Simulation summary

* Ru2Si in Pnma: PBEsol calculated band gap 0.00 eV
* chalcopyrite GaAgSe2: PBEsol calculated band gap 0.24 eV [experiment: band gap 1.83 eV]
* Li8GeO6 in P63cm: HSE06 calculated band gap 5.71 eV
* In4P3As in Cm: LDA (remark: doubtful: the gap is so narrow that the bands may be crossed or inverted) calculated band gap 0.12 eV
* Ba3WS6 in Fm-3m: HSEsol calculated band gap 0.58 eV
* NbVCSi in R3m, using the TaNbCSi cell parameters: LAK calculated band gap 0.00 eV
* TiZrN2O in Cm, at 20 GPa: HSE06 calculated band gap 2.38 eV
* antiperovskite SnCa3O: HSE06 calculated band gap 0.41 eV
* wurtzite GaN in P63mc, under biaxial strain of +1.5% in the (0001) plane: GW (G₀W₀@PBE) calculated band gap 2.70 eV [experiment: unstrained GaN (P63mc): band gap 3.34 eV]
* FeMnLa2Si2 in P-4m2: LDA calculated band gap 0.00 eV
* ScB2N3 in Cm: vdW-DF-cx calculated band gap 0.33 eV
* Ti2AgIn in P4mm, +2% uniaxial strain along [100], other dimensions held: LDA calculated band gap 0.00 eV
* CuAuCs6O2 in P-6m2, under biaxial strain of +0.5% in the (0001) plane: PBEsol calculated band gap 1.55 eV
* MoTa5N6 in P-6m2: PBEsol calculated band gap 0.00 eV
* MgTc4O8 in R-3m, on the lattice of MgMn4O8: PBEsol calculated band gap 0.00 eV
* MgZnSn2O6 in R3: PBE calculated band gap 1.84 eV